Simulation summary

1. tetragonal MnV2O4 (space group I41/amd, tetragonal): r2SCAN+U+rVV10 density 4.76 g/cm³, energy above competing phases -55 meV/atom; vs measured: MnV2O4 (cubic spinel, Fd-3m): density 4.76 g/cm³ (pycnometry)
2. RbCaBi (space group Pnma, orthorhombic): HSE calculated band gap 1.40 eV
3. Li2CrO3 (space group R-3c, rhombohedral): r2SCAN+U volume 7.8 Å³ per atom
4. Ti5VIr2 (space group P-4m2), double counting: fixed, kelvin: 600: PBEsol+DMFT at 600 K with a fixed double counting, paramagnetic paramagnet's gap by DMFT 0.0 eV, mass enhancement by DMFT 1.2, electronic heat capacity coefficient γ by DMFT, per formula unit 29.4 mJ/(mol K²), paramagnet's largest lasting local moment along one axis by DMFT 0.4 μB, largest instantaneous local moment along one axis by DMFT 1.95 μB
5. LuNiAl (space group P-62m, hexagonal): r²SCAN calculated band gap 0.00 eV; vs measured: band gap 0 eV (a metal, no gap)
6. ScTiSi (space group P-62m, hexagonal): GGA-PBE formation energy -0.64 eV per atom
7. SrUV2O6 (space group Pmn21, orthorhombic): r²SCAN density 7.44 g/cm³, energy above competing phases 19 meV/atom, cohesive energy 6.44 eV/atom
8. RbTl3S4 (space group P4/mcc, tetragonal): HSE calculated band gap 2.08 eV
9. Rb3Mn2OsH9 (space group R-3m, rhombohedral): r2SCAN+rVV10 calculated least direct gap 1.90 eV
10. ThSbN (space group P4/nmm, tetragonal): r²SCAN formation energy -1.05 eV per atom
11. GdZnGa (space group P63mc): r²SCAN largest atomic moment 7.14 μB, magnetisation 0.00 T, size of the spin polarisation at Fermi level 0.0 %, lead of parallel spins over the best other order -17 meV per magnetic atom
12. MnSnO3(OH) (space group Cc, monoclinic): r2SCAN+rVV10 spin polarisation of a current along its best direction 0.0 %, largest altermagnetic splitting 0.00 eV, mean altermagnetic splitting 0.000 eV, lead of the best altermagnetic order over the best other -1.2 meV per magnetic atom
13. KTaF6 (space group P2/c): r2SCAN+rVV10 calculated least direct gap 7.04 eV
14. ZrTi2O6 (space group P42/mnm): GGA-PBE magnetic moment 0.00 μB per atom
15. Rb2Zn3O4 (space group C2/c, monoclinic): HSE formation energy -1.42 eV per atom
16. Ti3Ni2Al11 (space group I4/mmm, tetragonal): r²SCAN shear modulus 96 GPa, Young's modulus 229 GPa
17. TiMo4As4 (space group Cm, monoclinic): r²SCAN calculated band gap 0.00 eV
18. SmCd2 (space group Fd-3m, cubic): GGA-PBE volume 25.1 Å³ per atom; vs measured: SmCd2 (P-3m1): volume 24.75 Å³/atom (diffraction)
19. NaCr2O4 (space group Fd-3m): r²SCAN largest atomic moment 2.16 μB, magnetisation 0.76 T, size of the spin polarisation at Fermi level 100 %
20. MoO (space group P42/mmc, tetragonal): r2SCAN+U density 6.50 g/cm³, energy above competing phases 245 meV/atom
21. Cs2PtC2 (space group P-3m1, trigonal): GGA-PBE calculated least direct gap 1.28 eV
22. LaGdI5Br (space group P1, triclinic): r²SCAN volume 48.0 Å³ per atom
23. Eu2Ti2O5S2 (space group I4/mmm): r²SCAN density 5.36 g/cm³, energy above competing phases 25 meV/atom, cohesive energy 6.00 eV/atom, states at Fermi level 0.36 per eV per atom
24. Cd2B2O5 (space group P-1): HSE calculated band gap 4.36 eV